First-principles data

formula; symmetry; method; remark; heat of formation [eV/atom]; measured
strontium calcium gold phosphide (SrCaAuP); Cm, no. 8; PBEsol; doubtful: it relaxed to a cell whose proportions differ from the given one's by over 8%; -0.81; -
LiYS2; I41/amd; WC; doubtful: it includes the strain energy of another functional's geometry; -2.02; -
intermetallic ScNiPt4; Cmmm, no. 65; vdW-DF-cx; doubtful: it includes the strain energy of another functional's geometry; -0.48; -
CdMgSSe; Cm, no. 8; PET-OMAD-S (machine-learned potential); -; -0.95; -
Hf4Se5Te3; Pm, no. 6; r2SCAN+rVV10; doubtful: it includes the strain energy of another functional's geometry; -1.33; -
tantalum vanadium germanide (TaVGe); P-62m, no. 189; PBEsol; -; -0.39; -
intermetallic Lu2Ni2Sn; P4/mbm, no. 127; r²SCAN; -; -0.60; -
aluminum silicide (Al4Si); I4/m, no. 87; TM; doubtful: it includes the strain energy of another functional's geometry; 0.04; -
lead ruthenium oxide (PbRu2O6); P-31m, no. 162; r2SCAN+rVV10; -; -1.13; -
SiGeSb2Se6; R3; PET-OMat-S+D3(BJ) (machine-learned potential); -; -0.29; -
intermetallic CoPtAl2; P21, no. 4; LDA; doubtful: it includes the strain energy of another functional's geometry; -0.75; -
Sc5CN4; I4/m, no. 87; optB88-vdW; doubtful: it includes the strain energy of another functional's geometry; -1.87; -
AuBiOS; Cmme; MACE-MPA-0 (machine-learned potential); -; -0.68; -
CoPdNi3; Cm; PET-OMat-S (machine-learned potential); -; 0.04; -
tantalum niobium vanadium nitride (TaNb4V2N7); P-6m2, no. 187; r²SCAN; -; -1.29; -
intermetallic MoCr4; I4/m, no. 87; LDA; -; 0.07; -
barium strontium gold oxide (Ba4SrAu2O8); I4/mmm, no. 139; PBEsol; -; -1.97; -
InGa3PAs3; R3m; PBEsol; -; -0.27; -
barium zirconium niobium oxide (BaZrNb2O8); P-3m1, no. 164; MACE-MPA-0 (machine-learned potential); -; -3.00; -
indium aluminum antimonide (In4AlSb5); I-4m2, no. 119; vdW-DF3-opt2; -; -0.08; -
intermetallic Y4Ru2Ag; R-3m, no. 166; r²SCAN; -; -0.32; -
Ga3SeS2; Cm, no. 8; TM; doubtful: it includes the strain energy of another functional's geometry; -0.64; -
intermetallic Pt3Al; Pm-3m, no. 221; LDA; doubtful: it includes the strain energy of another functional's geometry; -0.71; Pt3Al (P4/mbm): formation enthalpy = -280 kJ/mol (quoted from the de Boer 1988 and Pretorius 1991 compilations)
zirconium cobalt nickel antimonide (Zr2CoNiSb2); I-42d, no. 122; BEEF-vdW; doubtful: it includes the strain energy of another functional's geometry; -0.63; -
strontium calcium titanium fluoride (SrCaTi2F12); R-3m, no. 166; PET-MAD-S 1.6 (machine-learned potential); -; -3.91; -
CaNiIn4; Cmcm; PET-OMat-S (machine-learned potential); -; -0.30; -
niobium molybdenum silicide (NbMoSi); P-62m, no. 189; PBEsol; -; -0.60; -
intermetallic TaNb2Mo5; I4/mmm, no. 139; HSE06; doubtful: it includes the strain energy of another functional's geometry; -0.14; -
Bi2Ga2Ni4ZrHf3; C2, no. 5; PET-OMat-S (machine-learned potential); -; -0.48; -
intermetallic Ni7PtSn8; P-3m1, no. 164; PBEsol; -; -0.34; -
scandium pyrogermanate; P21/c, no. 14; r²SCAN; -; -2.78; -
Y5Zn; P4/mmm; PET-OMAD-S (machine-learned potential); -; -0.10; -